{"compound": "MgNb₃C₃", "space_group": "I4₁32", "method": "r²SCAN", "atomic volume [Å³ per atom]": 12.8}
{"compound": "ScGa4N5", "space_group": "Cmc21", "method": "r²SCAN", "atomic volume [Å³ per atom]": 12.0}
{"compound": "CrAsO₃", "space_group": "Pnma", "method": "r2SCAN+U", "atomic volume [Å³ per atom]": 10.6}
{"compound": "NaGaSe2", "space_group": "Pna21", "method": "r2SCAN+rVV10", "atomic volume [Å³ per atom]": 25.0}
{"compound": "Ba₂SrBeO₄", "space_group": "P2₁/m", "method": "r2SCAN+rVV10", "atomic volume [Å³ per atom]": 16.8}
{"compound": "MnIrTe₄", "space_group": "P-3m1", "method": "GGA-PBEsol", "atomic volume [Å³ per atom]": 24.1}
{"compound": "Er₃Zn₄Si₄", "space_group": "C2/m", "method": "r²SCAN", "atomic volume [Å³ per atom]": 18.6}
{"compound": "Mg₆SbAsN₂", "space_group": "Fm-3m", "method": "r2SCAN+rVV10", "atomic volume [Å³ per atom]": 15.5}
{"compound": "Zr3O", "space_group": "P63/mcm", "method": "r²SCAN", "atomic volume [Å³ per atom]": 18.3, "measured": "Zr3O (R-3c): volume = 17.83 Å³/atom (diffraction)"}
{"compound": "MoN2", "space_group": "P63/mmc", "method": "r2SCAN+rVV10", "atomic volume [Å³ per atom]": 9.4}
{"compound": "rhombohedral alite (Ca₃SiO₅)", "method": "r²SCAN", "atomic volume [Å³ per atom]": 13.6, "measured": "volume = 13.10 Å³/atom (diffraction)"}
{"compound": "Ti₁₅Sn₄WO₄₀", "space_group": "P1", "method": "r2SCANh", "atomic volume [Å³ per atom]": 10.8}
{"compound": "Ca5Mn2O8", "space_group": "Immm", "method": "r2SCAN+U", "atomic volume [Å³ per atom]": 13.3}
{"compound": "CsRu2P2", "space_group": "I4/mmm", "method": "r²SCAN", "atomic volume [Å³ per atom]": 23.0}
{"compound": "Cs₆Sc₈O₁₅", "space_group": "C2/m", "method": "r2SCAN+rVV10", "atomic volume [Å³ per atom]": 16.6}
{"compound": "TiSi₂", "space_group": "I4/mmm", "method": "r²SCAN", "atomic volume [Å³ per atom]": 14.1, "measured": "TiSi2 (Fddd): volume = 14.14 Å³/atom (diffraction)"}
{"compound": "ordered HfNbSi₂SbTe₀.₅S₀.₅", "space_group": "P4mm", "method": "r²SCAN", "atomic volume [Å³ per atom]": 18.8}
{"compound": "Cu₂GaBS₄", "space_group": "I-4", "method": "r2SCANh", "atomic volume [Å³ per atom]": 16.3}
{"compound": "Cr₂ZrC₆Te₄", "space_group": "P-3m1", "method": "r²SCAN", "atomic volume [Å³ per atom]": 20.1}
{"compound": "Bi₄MgS₇", "space_group": "P-3m1", "method": "r2SCAN+rVV10", "atomic volume [Å³ per atom]": 24.8}
{"compound": "ScCrO₃", "space_group": "R3c", "method": "HSE", "atomic volume [Å³ per atom]": 10.5}
{"compound": "Lu12Zr10GeSiO42", "space_group": "Cm", "method": "r²SCAN", "atomic volume [Å³ per atom]": 15.3}
{"compound": "Cd₂NbSbO₇", "space_group": "Imma", "method": "r²SCAN", "atomic volume [Å³ per atom]": 12.6}
{"compound": "Y₆VO₁₂", "space_group": "R-3", "method": "r²SCAN", "atomic volume [Å³ per atom]": 13.1}
{"compound": "GeSe", "space_group": "Pca21", "method": "r2SCAN+D4", "atomic volume [Å³ per atom]": 24.6, "measured": "GeSe (Pnma): volume = 22.57 Å³/atom (diffraction)"}
{"compound": "Mn₂ScTaO₆", "space_group": "P1", "method": "r2SCAN+U", "atomic volume [Å³ per atom]": 12.2}
{"compound": "Ni₂GeTc₂TeO₁₄", "space_group": "P-31c", "method": "r2SCAN+U+rVV10", "atomic volume [Å³ per atom]": 12.5}
{"compound": "GdYAl₂O₆", "space_group": "Pmn2₁", "method": "r²SCAN", "atomic volume [Å³ per atom]": 10.3}
{"compound": "wurtzite CuI", "space_group": "P6₃mc", "method": "HSE", "atomic volume [Å³ per atom]": 28.3, "measured": "volume = 28.51 Å³/atom (diffraction)"}
{"compound": "cubic SrZrO3", "space_group": "Pm-3m", "method": "r²SCAN", "atomic volume [Å³ per atom]": 14.3, "measured": "SrZrO3 (Pnma): volume = 13.79 Å³/atom (diffraction)"}
{"compound": "Sc₆Ti₂₀IrN₂₇", "space_group": "Fm-3m", "method": "r²SCAN", "atomic volume [Å³ per atom]": 9.9}
{"compound": "Ni₅Cu₁₀C₂", "space_group": "P-3m1", "method": "r²SCAN", "atomic volume [Å³ per atom]": 10.6}